{"formula": "intermetallic Fe₃Pt", "sg": "P2/m", "xc": "DFT-PBEsol", "net moment [μB per atom]": 2.11, "expt.": "Fe0.75Pt0.25 (Pm-3m): saturation moment per atom 2.15 μB"}
{"formula": "Hf₂CBi", "sg": "P6₃/mmc", "xc": "SevenNet-0 (machine-learned potential)", "lowest optical phonon at the zone centre (negative if imaginary) [cm⁻¹]": 30.45}
{"formula": "Ru3CoNi4", "sg": "P4/mmm", "xc": "SCAN", "remark": "doubtful: it includes the strain energy of another functional's geometry", "energy of formation [eV per atom]": 0.17}
{"formula": "Pb₂ZnGe₂O₇", "sg": "P-42₁m", "case": "constrained to the Ca₂ZnGe₂O₇ lattice", "xc": "DFT-r2SCAN", "calculated band gap [eV]": 2.50}
{"formula": "In₈Bi₂AsP₃", "sg": "Pm", "xc": "r²SCAN+rVV10", "density of states within about 0.4 eV of the Fermi level [states/eV per atom]": 0.334}
{"formula": "intermetallic YLu₂Au₃", "sg": "P4/mmm", "xc": "DFT-HSE06", "calculated band gap [eV]": 0.00}
{"formula": "Au7Si", "sg": "Fm-3m", "xc": "DFT-r2SCAN", "energy of formation [eV per atom]": 0.12}
{"formula": "Fe5Co2Ni", "sg": "R3m", "xc": "PET-OMat-S (machine-learned potential)", "energy of formation [eV per atom]": 0.01}